Task: estimate the DFT-r2SCAN result for ZnTi5N6 (C2/m).
Answer: formation enthalpy -1.61 eV per atom

Q: What does DFT-r2SCAN give for MnCoRhGa (No. 216)?
A: The max. atomic moment is 3.67 μB, the magnetisation μ$_{0M}$ is 0.00 T, the magnitude of the spin polarization at the Fermi level is 0.00 % and the energy of the lowest non-ferromagnetic order relative to the ferromagnetic state is -4 meV per magnetic atom.
As measured, MnCoRhGa (alloy, Fm-3m) has a saturation moment per atom of 0.8475 μB (5 K, SQUID magnetometry).

Q: What does DFT-r2SCAN give for CsMo$_{3}$S$_{3}$ (No. 176)?
A: The formation enthalpy is -0.98 eV per atom.

Task: estimate the DFT-PBEsol result for GdHg3 (P63/mmc).
Answer: formation enthalpy -0.48 eV per atom

Task: estimate the DFT-r2SCAN result for the (100) facet of Dy$_{6}$Mn$_{23}$ (No. 225).
Answer: surface energy σ 1.49 J/m²

Q: What does DFT-r2SCAN give for AgVI$_{3}$ (No. 62)?
A: The formation enthalpy is -0.57 eV per atom.

Q: What does r2SCAN+rVV10 give for the (101) facet of Tl$_{4}$SeI$_{2}$ (No. 55)?
A: The surface energy σ is 0.25 J/m².

Task: estimate the DFT-r2SCAN result for Sr$_{3}$(BO$_{3}$)$_{2}$ (No. 167).
Answer: K$_{0}$ 79 GPa

Task: estimate the DFT-HSE06 result for LiInSe2 (R-3m).
Answer: magnetic moment per atom 0.00 Bohr magnetons per atom

Task: estimate the DFT-r2SCAN result for the (11$\bar{2}$1) facet of LaIrSn (No. 189).
Answer: surface energy σ 1.05 J/m²

Q: What does DFT-r2SCAN give for Fe$_{9}$Ga (No. 166)?
A: The magnetic moment per atom is 2.30 Bohr magnetons per atom.

Task: estimate the DFT-r2SCAN result for the (02$\bar{2}$1) facet of Sc$_{2}$TeS (No. 160).
Answer: surface energy σ 0.88 J/m²

Q: What does an optimally tuned hybrid with spin-orbit coupling give for Rb$_{2}$LiVS$_{4}$ (No. 70)?
A: The calculated band gap E$_{g}$ is 3.44 eV.

Task: estimate the DFT-HSE06 result for Tl2MoF5 (C2/c).
Answer: mean atomic volume 19.2 Å3/atom

Task: estimate the DFT-r2SCAN result for PdTe$_{5}$ (No. 164).
Answer: formation enthalpy -0.10 eV per atom

Q: What does r2SCAN+D4 give for P (No. 12)?
A: The shear modulus is 3 GPa and the elastic modulus is 9 GPa.
As measured, P (white, I-43m) has a shear modulus of 1.77 GPa and a Young's modulus of 4.61 GPa.

Q: What does r2SCAN, of the electrons alone, at long wavelengths give for Ag$_{3}$PS$_{4}$ (No. 31)?
A: The real part of the refractive index is 2.535 and the birefringence is 0.055.

Task: estimate the DFT-r2SCAN result for the (10$\bar{1}$) facet of MnGa$_{6}$ (No. 11).
Answer: surface energy σ 0.70 J/m²

Task: estimate the DFT-r2SCAN result for the (110) facet of Ti$_{5}$TaCo$_{4}$ (No. 123).
Answer: work function φ 4.17 eV

Task: estimate the PBEsol+DMFT at 600 K with a fixed double counting, paramagnetic result for Mg$_{3}$MnNi$_{2}$ (No. 227).
Answer: calculated paramagnetic-phase band gap from dynamical mean-field theory 0.0 eV, maximum instantaneous local moment along a single axis (DMFT) 3.37 μB and DMFT long-time local moment along one axis in the paramagnetic state, maximum over sites 3.16 μB

Task: estimate the DFT-PBEsol result for the (110) surface of CoSn (P213) (no spin).
Answer: work function φ 4.55 eV

Task: estimate the DFT-r2SCAN result for the (11$\bar{2}$0) facet of Co$_{2}$Al (No. 164).
Answer: surface energy σ 2.26 J/m²

Task: estimate the r2SCAN+rVV10 result for the (01-1) surface of Na6Zn(SO4)4·2H2O (P-1).
Answer: surface energy σ 0.33 J/m²

Task: estimate the DFT-r2SCAN result for the (10-12) surface of TbPt3Zn2 (P63/mmc).
Answer: surface energy σ 1.46 J/m²

Task: estimate the DFT-HSE06 result for BaV$_{3}$O$_{8}$ (No. 11).
Answer: formation enthalpy -2.69 eV per atom

Q: What does DFT-r2SCAN give for HfZr$_{3}$C$_{4}$ (No. 221)?
A: The theoretical density is 8.03 g/cc, the energy above the lowest-energy combination of other phases is 4 meV atom⁻¹, the atomisation energy per atom is 7.76 eV per atom and the electronic density of states at the Fermi level N(E$_{F}$) is 0.12 per eV per atom.

Q: What does the RPA on formation and cohesion (on r2SCAN's orbitals) give for C15 SrAl$_{2}$?
A: The RPA atomization energy per atom is 2.96 eV per atom and the E$_{f}$ (RPA) is -0.304 eV per atom.

Q: What does diffusion Monte Carlo on cohesion (with LDA's fixed nodes) give for Sr$_{4}$N$_{2}$IBr (No. 166)?
A: The DMC atomization energy per atom is 3.81 eV per atom.

Q: What does DFT-r2SCAN give for Pd5Se8 (F-43m)?
A: The upper edge of the occupied d band is -1.78 eV.

Task: estimate the DFT-HSE06 result for As$_{2}$Te$_{5}$ (No. 43).
Answer: calculated E$_{g}$^dir 1.52 eV

Q: What does DFT-r2SCAN give for Li$_{3}$Cu$_{13}$ (No. 38)?
A: The mean atomic volume is 11.6 Å3/atom.

Task: estimate the DFT-r2SCAN result for La3FeInS7 (P63) (remark: the magnetic order is undecided).
Answer: magnetic moment per atom 0.00 Bohr magnetons per atom